PBEsol+DMFT at 600 K, paramagnetic gives CuV2O4 (space group Fd-3m) (double counting: following, kelvin: 600) a theoretical paramagnetic-phase band gap from dynamical mean-field theory of 0.0 eV, a ratio of the DMFT effective mass to the band mass of 3.7, a Sommerfeld constant per formula unit calculated within DMFT of 162.4 mJ/(mol K²), a largest PM-state long-lived site magnetic moment along one axis calculated with DMFT of 1.3 μB and a largest instantaneous local magnetic moment along one axis from DMFT of 1.75 μB. GGA-PBE predicts that hexagonal ScNiP (space group P-62m) has an E_form of -1.18 eV per atom. Experiment gives GeSe (Pnma) a smallest direct gap of 1.15 eV (single crystal, room-temperature absorption). HSE predicts that hexagonal GeSe has a theoretical direct gap Eg^dir of 0.42 eV. Measurements on MnO (manganosite, cubic, Fm-3m) find a density of 5.37 g/cm³. r2SCAN+U predicts that orthorhombic MnO (space group Pmmn) has a crystal density of 4.28 g/cc.